First-principles data

| compound | space group | functional | result | experiment |
|---|---|---|---|---|
| ZnPd2Cu | Fm-3m | HSE03 | atomic volume 13.8 A^3/atom | - |
| Ca4PCl5 | No. 12 | PBEsol | Voigt–Reuss–Hill shear modulus 13.89 GPa; Hill-averaged Young's modulus 34.73 GPa; Hill-averaged Poisson ratio 0.250; speed of sound (longitudinal, polycrystalline) 4.269 km s⁻¹; aggregate shear-wave velocity V_S 2.464 km s⁻¹ | - |
| Al2Ga2As2PSb | No. 3 | HISS | atomic volume 23.4 A^3/atom | - |
| rhombohedral BiFeO3 | R3c | r2SCAN | highest spin moment of any atom 3.881 μ_B | ordered moment 4.11 μB (rhombohedrally distorted perovskite, single crystal, for Fe) |